HfZr3O8 (P-4m2), -2% uniaxial strain along [001] by PET-MAD-S 1.6 (machine-learned potential) → mean atomic volume 11.1 Å³ per atom
BaCaTi₂O₆ (Fm-3m, cubic), +1.5% biaxial strain in the (111) plane by rigid-ion Morse (force field) → mean atomic volume 12.4 Å³ per atom
brookite titanium(IV) oxide (Pbca, orthorhombic) by Buckingham (force field) → mean atomic volume 10.6 Å³ per atom; vs experimental value: volume = 10.72 Å³/atom (diffraction)
AuAg₃In₂ (P-6m2, hexagonal), +2.4% biaxial strain in the (0001) plane by MACE-MPA-0 (machine-learned potential) → mean atomic volume 20.4 Å³ per atom
Mg2Si (Fm-3m) by PBEsol → mean atomic volume 21.1 Å³ per atom; vs experimental value: volume = 21.22 Å³/atom (diffraction)
SnZrS4 (P3m1) by PBE+D3(BJ) → mean atomic volume 22.4 Å³ per atom
WMo₃S₆Se₂ (Cm, monoclinic), at 2 GPa by PET-OMAD-S+D3(BJ) (machine-learned potential) → mean atomic volume 16.5 Å³ per atom
PtTe (P63/mmc), at 1 GPa by PET-OMat-S (machine-learned potential) → mean atomic volume 22.0 Å³ per atom; vs experimental value: PtTe (P63/mmc) at ambient pressure: volume = 19.93 Å³/atom (diffraction)
CuZr (Cm, monoclinic), +3% biaxial strain in the (010) plane by MACE-MPA-0 (machine-learned potential) → mean atomic volume 18.1 Å³ per atom
K4MgCo3F12 (C2) by PBE+U → mean atomic volume 13.8 Å³ per atom
MnSiO₄ (Cmmm, orthorhombic), +0.5% biaxial strain in the (001) plane by SevenNet-0 (machine-learned potential) → mean atomic volume 8.9 Å³ per atom
PtSeTe (P3m1, trigonal) by rev-vdW-DF2 → mean atomic volume 22.6 Å³ per atom